First-principles data

We ran PBE on ordered Ge0.3Si0.7 (Cm) ((100) in-plane biaxial strain of -2%) and found that its lattice constant a is 13.03 Å, its lattice constant b is 3.850 Å, its lattice constant c is 9.430 Å, its density is 3.310 g/cm³, its mean distance to the nearest neighbour is 2.361 Å and its shortest distance from Ge to its first shell of neighbours is 2.385 Å. We ran PBE on ordered Sn0.5Ge0.5 (Fm-3m) (remark: doubtful) and found that its mean Fermi velocity is 13.49 10⁵ m/s. We ran SevenNet-l3i5 (machine-learned potential) on Ga2InBAs4 (Pm) ((001) in-plane biaxial strain of +1.2%) and found that its energy relative to the unstrained cell is 1.803 meV/atom and its mean in-plane stress, positive in tension is 1.067 GPa. When lanthanum titanium ruthenium oxide (La2TiRuO6) (P4/mmm) is calculated with PBEsol, the density of states within about 0.2 eV of the Fermi level is 0.290 states/eV per atom, the shear modulus (Hill average) is 46.77 GPa, the Young's modulus (Hill average) is 130.4 GPa, the elastic constant C11 is 398.2 GPa, the elastic constant C12 is 115.8 GPa and the elastic constant C13 is 98.35 GPa. When Ag2In intermetallic (P63/mmc) (under an applied pressure of 10 GPa) is calculated with LDA, the density of states within about 0.2 eV of the Fermi level is 0.215 states/eV per atom. We ran HSE06@PBE on HfZrO4 (P-4m2) (+2.4% biaxial strain in the (001) plane, other dimensions held) and found that its calculated smallest direct gap is 5.990 eV. We ran rSCAN on ordered Ge0.0625Si0.9375 (Amm2) ((010) in-plane biaxial strain of -1.6%) and found that its calculated smallest direct gap is 0.492 eV. We ran PBEsol on ordered Ge0.5Si0.5O2 (P-6m2) and found that its calculated smallest direct gap is 4.473 eV. We ran SevenNet-l3i5 (machine-learned potential) on C15 NbCr2 (Fd-3m) ((001) in-plane biaxial strain of +1%) and found that its volume is 14.1 Å³/atom. Measurements on unstrained NbCr2 (Fd-3m) find a volume of 14.13 Å³/atom (diffraction). We ran PBEsol on Hf3CN2 (C2/m) ((001) in-plane biaxial strain of -3%) and found that its calculated band gap is 0.00 eV. When Nb2Pb4C3Ge3 (P3m1) is calculated with LDA, the density of states within about 0.4 eV of the Fermi level is 0.446 states/eV per atom. When Ag3Cu3AlSn intermetallic (Pm) ((001) in-plane biaxial strain of +1.2%) is calculated with r2SCAN, the density of states within about 0.2 eV of the Fermi level is 0.263 states/eV per atom. We ran LDA on ordered NaBr0.75Cl0.25 (Pm-3m) ((001) in-plane biaxial strain of -1%) and found that its hole mass (harmonic mean over directions) is 0.894 m_e, its energy relative to the unstrained cell is 1.142 meV/atom and its mean in-plane stress, positive in tension is -0.721 GPa. When niobium tungsten selenide (NbW3Se8) (P-6m2) ((0001) plane strained biaxially by +3%, remaining dimensions unchanged) is calculated with r²SCAN+rVV10 (remark: without LO-TO splitting), the highest zone-center phonon frequency is 304 cm-1. We ran rev-vdW-DF2 on MnZnBr4 (P2/m) and found that its mean distance from the Mn site to its 6 nearest neighbours is 2.673 Å. We ran r2SCAN on ordered In0.5Al0.5As0.25Sb0.75 (Imm2) (under an applied pressure of 0.5 GPa) and found that its lattice constant a is 5.699 Å, its lattice constant b is 5.801 Å, its lattice constant c is 11.99 Å, its density is 6.064 g/cm³, its mean distance to the nearest neighbour is 2.746 Å and its shortest distance from Sb to its first shell of neighbours is 2.760 Å. We ran PET-MAD-S 1.6+D3(BJ) (machine-learned potential) on Hf2ZrSiSe8 (Amm2) (under an applied pressure of 1.5 GPa) and found that its volume is 24.2 Å³/atom. When titanium selenide (TiSe) (P63/mmc) is calculated with PBEsol, the density of states within about 0.2 eV of the Fermi level is 0.587 states/eV per atom and the mean Fermi velocity is 2.678 10⁵ m/s. When tungsten molybdenum oxide (W2MoO9) (Cmmm) ((001) in-plane biaxial strain of -3%) is calculated with PET-OMat-S (machine-learned potential), the volume is 14.6 Å³/atom. When TaWS3Se (P3m1) ((0001) in-plane biaxial strain of +1%) is calculated with PBE+D3(BJ), the density of states within about 0.2 eV of the Fermi level is 0.410 states/eV per atom, the energy relative to the unstrained cell is 2.945 meV/atom and the mean in-plane stress, positive in tension is 2.566 GPa. We ran PBE on NaCs3H4 (Pmmm) and found that its lowest optical phonon at the zone centre (negative if imaginary) is -338.0 cm⁻¹. When a sheet of ordered MoS0.5Se1.5 (biaxially strained in plane by +0.75%) is calculated with GFN1-xTB (tight binding), the hole mass (harmonic mean over directions) is 1.742 m_e, the energy relative to the unstrained cell is 1.090 meV/atom and the mean in-plane stress, positive in tension is 0.713 N/m. We ran PBEsol on HgCuSTe (P3m1) and found that its formation energy is -0.12 eV/atom. We ran PBEsol on GaAlNP (Pm) (+6.75% shear strain between [010] and [100]) and found that its calculated band gap is 0.00 eV.